Computed values

Task: estimate the r²SCAN result for CaH<sub>2</sub> (P4<sub>2</sub>/mnm, no. 136).
Answer: volume per atom 15.7 Å³ per atom
Experimentally, CaH2 (Pnma) has a volume of 12.23 Å³/atom (293 K, diffraction).

Q: What does PET-MAD-S 1.6 (machine-learned potential) give for PbSnSeTe (P4/mmm)?
A: The volume per atom is 31.4 Å³ per atom.

Q: What does PET-OMAD-S+D3(BJ) (machine-learned potential) give for Ga<sub>7</sub>P<sub>4</sub>As<sub>2</sub>Sb (R3m, no. 160) (+0.75% strain applied along the [0001] axis)?
A: The volume per atom is 21.3 Å³ per atom.

Task: estimate the MACE-MPA-0 (machine-learned potential) result for Zr3Ag (Pm-3m) (-0.5% biaxial strain in the (001) plane).
Answer: volume per atom 21.3 Å³ per atom
As measured, unstrained Zr3Ag (P4/mmm) has a volume of 20.78 Å³/atom (diffraction).

Task: estimate the MACE-MPA-0 (machine-learned potential) result for antifluorite Mg<sub>2</sub>Sn (Fm-3m, no. 225) (at 2 GPa).
Answer: volume per atom 24.9 Å³ per atom
Measurements on Mg2Sn (Fm-3m) at ambient pressure find a volume of 25.80 Å³/atom (diffraction).

Q: What does SevenNet-0 (machine-learned potential) give for Sr<sub>2</sub>HfTiO<sub>6</sub> (P4/mmm, no. 123)?
A: The volume per atom is 13.2 Å³ per atom.

Q: What does SevenNet-l3i5+D3(BJ) (machine-learned potential) give for cubic SrHfO3 (Pm-3m)?
A: The volume per atom is 14.0 Å³ per atom.

Task: estimate the GGA-PBE result for Fe<sub>2</sub>NiSn (Ama2, no. 40).
Answer: volume per atom 13.7 Å³ per atom

Task: estimate the AM05 result for ZrS2 (P42/nmc).
Answer: volume per atom 20.1 Å³ per atom

Q: What does GGA-PBE give for PdPtSn<sub>8</sub> (C222, no. 21) (+1.5% strain applied along the [100] axis)?
A: The volume per atom is 25.6 Å³ per atom.

Task: estimate the PET-OMat-S (machine-learned potential) result for Ti<sub>3</sub>GaN<sub>4</sub> (Pm-3m, no. 221).
Answer: volume per atom 9.8 Å³ per atom

Task: estimate the GGA-PBE result for MnSe (R-3m, no. 166) ((0001)-plane biaxial strain: +1%).
Answer: volume per atom 19.8 Å³ per atom
In the lab, unstrained MnSe (P63mc) shows a volume of 24.70 Å³/atom (diffraction).

Q: What does rev-vdW-DF2 give for V<sub>2</sub>Si<sub>3</sub>C<sub>3</sub>Sn<sub>2</sub> (P3m1, no. 156)?
A: The volume per atom is 15.0 Å³ per atom.

Q: What does TPSS give for Ta (Im-3m)?
A: The volume per atom is 18.0 Å³ per atom.
When it is measured, the volume is 18.01 Å³/atom (diffraction).

Task: estimate the PET-OMat-S (machine-learned potential) result for KSe (P-62m, no. 189).
Answer: volume per atom 36.1 Å³ per atom

Task: estimate the revPBE+D3(BJ) result for hcp Au (P6<sub>3</sub>/mmc, no. 194).
Answer: volume per atom 17.0 Å³ per atom
Experimentally, it has a volume of 17.77 Å³/atom (diffraction).

Q: What does GGA-PBE give for Pb<sub>2</sub>TiSnO<sub>6</sub> (Pmm2, no. 25)?
A: The volume per atom is 13.7 Å³ per atom.

Task: estimate the PET-MAD-S 1.6 (machine-learned potential) result for InGaAl4N6 (Cm) (-1% isotropic strain within the (010) plane).
Answer: volume per atom 11.2 Å³ per atom

Q: What does PBE+U give for GdHf<sub>2</sub>SiC (Cmcm, no. 63)?
A: The volume per atom is 19.6 Å³ per atom.

Task: estimate the DFT-LDA result for MgLi<sub>6</sub>Zn (P4/mmm, no. 123) (remark: doubtful: it relaxed to a cell whose proportions differ from the given one's by over 8%).
Answer: volume per atom 16.5 Å³ per atom

Q: What does GGA-PBEsol give for MgAl2 (Fd-3m) (+0.75% biaxial strain in the (001) plane)?
A: The volume per atom is 18.6 Å³ per atom.

Q: What does PBEsol+D3 give for ZnO?
A: The volume per atom is 11.7 Å³ per atom.
Experimentally, it has a volume of 11.90 Å³/atom (293 K, diffraction).

Task: estimate the PET-OMAD-S (machine-learned potential) result for W<sub>3</sub>Mo<sub>2</sub> (C2/m, no. 12).
Answer: volume per atom 15.6 Å³ per atom

Task: estimate the GGA-PBEsol result for Ag (at 12 GPa).
Answer: volume per atom 15.4 Å³ per atom
Experiment gives Ag (Fm-3m) at ambient pressure a volume of 16.87 Å³/atom (diffraction).

Task: estimate the GGA-PBE result for K<sub>2</sub>Mn<sub>2</sub>PAs (P4mm, no. 99).
Answer: volume per atom 28.9 Å³ per atom

Q: What does GGA-PBEsol give for MnS<sub>2</sub> (Pa-3, no. 205) (-0.75% strain applied along the [111] axis)?
A: The volume per atom is 13.4 Å³ per atom.

Q: What does MACE-MPA-0 (machine-learned potential) give for AuBiS2 (P3m1)?
A: The volume per atom is 28.7 Å³ per atom.

Q: What does PET-OMat-S (machine-learned potential) give for ZrSn3S8 (R-3m)?
A: The volume per atom is 24.3 Å³ per atom.

Q: What does vdW-DF-C09 give for perovskite SrFeO<sub>3</sub>?
A: The volume per atom is 10.9 Å³ per atom.

Task: estimate the DFT-LDA result for Al<sub>4</sub>P<sub>3</sub>As (I-42m, no. 121) ((001)-plane biaxial strain: +0.5%).
Answer: volume per atom 20.7 Å³ per atom

Q: What does GGA-PBEsol give for Hf<sub>3</sub>C<sub>2</sub> (P6<sub>3</sub>/mmc, no. 194) (at 3 GPa)?
A: The volume per atom is 14.6 Å³ per atom.

Task: estimate the vdW-DF-cx result for GeBiSbS4 (I-4m2).
Answer: volume per atom 24.0 Å³ per atom